Calculated properties

- ZrPtGe (F-43m), at 12 GPa: DFT (PBEsol) unit-cell parameter a 5.997 Å, ρ_calc 11.06 g cm⁻³, mean nearest-neighbor separation 2.597 Å, shortest center-to-vertex distance in the Zr coordination polyhedron 2.597 Å, distance from Zr to its farthest first-shell neighbor 2.597 Å, change in cell volume -6.293 %
- AgSbTe2 (#166): DFT (PBEsol) unit-cell parameter a 4.282 Å, c-axis lattice parameter 20.37 Å, ρ_calc 7.466 g cm⁻³, mean nearest-neighbor separation 2.966 Å; vs experimental value: a = 4.295, c = 21.073 Å (neutron powder diffraction); AgSbTe2 (Fm-3m): density = 7.12 g/cm³ (composition possibly Ag19Sb29Te52)
- ZnSe, biaxial ε∥ = +2%, (111) plane: DFT (PBEsol) unit-cell parameter a 5.682 Å, ρ_calc 5.231 g cm⁻³, mean nearest-neighbor separation 2.443 Å, shortest center-to-vertex distance in the Zn coordination polyhedron 2.443 Å, distance from Zn to its farthest first-shell neighbor 2.466 Å, strain along the (111) plane normal -1.276 %; vs experimental value: unstrained ZnSe (F-43m): density = 5.266 g/cm³; unstrained ZnSe (cubic, F-43m): a = 5.667 Å
- Cr3Si-type Nb3Sb: DFT (PBEsol) unit-cell parameter a 5.235 Å, ρ_calc 9.272 g cm⁻³, mean nearest-neighbor separation 2.695 Å; vs experimental value: a = 5.264 Å (β-W), density = 9.126 g/cm³ (β-W)
- silver subfluoride (Ag2F) (#164), under uniaxial strain of +2% in the [1-100] direction: DFT (PBEsol) unit-cell parameter a 2.983 Å, c-axis lattice parameter 5.715 Å, ρ_calc 8.978 g cm⁻³, mean nearest-neighbor separation 2.454 Å, shortest center-to-vertex distance in the F coordination polyhedron 2.454 Å, distance from F to its farthest first-shell neighbor 2.460 Å; vs experimental value: unstrained Ag2F (P-3m1): density = 8.64 g/cm³; unstrained Ag2F (anti-CdI2 type, P-3m1): a = 2.989 Å
- TaNbC2 (P4/mmm): r2SCAN meta-GGA unit-cell parameter a 3.164 Å, c-axis lattice parameter 4.473 Å, ρ_calc 11.04 g cm⁻³, mean nearest-neighbor separation 2.237 Å
- ZrSiC2 (#160): DFT (PBEsol) unit-cell parameter a 3.286 Å, c-axis lattice parameter 16.88 Å, ρ_calc 4.524 g cm⁻³, mean nearest-neighbor separation 1.970 Å, shortest center-to-vertex distance in the C coordination polyhedron 1.896 Å, distance from C to its farthest first-shell neighbor 2.111 Å
- rock-salt SrS (Fm-3m), at 2 GPa: DFT (PBEsol) unit-cell parameter a 5.899 Å, ρ_calc 3.872 g cm⁻³, mean nearest-neighbor separation 2.950 Å, shortest center-to-vertex distance in the Sr coordination polyhedron 2.950 Å, distance from Sr to its farthest first-shell neighbor 2.950 Å, change in cell volume -3.420 %; vs experimental value: SrS (Fm-3m) at ambient pressure: density = 3.643 g/cm³; SrS (rock salt, Fm-3m) at ambient pressure: a = 6.01 Å
- L12 Ag3In: DFT (PBEsol) unit-cell parameter a 4.140 Å, ρ_calc 10.26 g cm⁻³, mean nearest-neighbor separation 2.927 Å; vs experimental value: a = 4.144 Å (diffraction)
- ordered Mg0.5Zn0.5O (#156): DFT (PBEsol) unit-cell parameter a 3.267 Å, c-axis lattice parameter 5.130 Å, ρ_calc 4.261 g cm⁻³, mean nearest-neighbor separation 1.973 Å, shortest center-to-vertex distance in the O coordination polyhedron 1.965 Å, distance from O to its farthest first-shell neighbor 1.989 Å
- cubic antiperovskite Ca3NSb: DFT (PBEsol) unit-cell parameter a 4.811 Å, ρ_calc 3.818 g cm⁻³, mean nearest-neighbor separation 2.605 Å, shortest center-to-vertex distance in the Ca coordination polyhedron 2.405 Å, distance from Ca to its farthest first-shell neighbor 2.405 Å; vs experimental value: a = 4.854 Å (cubic antiperovskite)
- NaNO2 (#44), biaxial ε∥ = -1%, (010) plane: r2SCAN meta-GGA (remark: doubtful) unit-cell parameter a 3.423 Å, shortest center-to-vertex distance in the Na coordination polyhedron 2.420 Å; vs experimental value: NaNO2 (Imm2): a = 3.665, b = 5.358, c = 5.67 Å (diffraction, on the paper's own axes)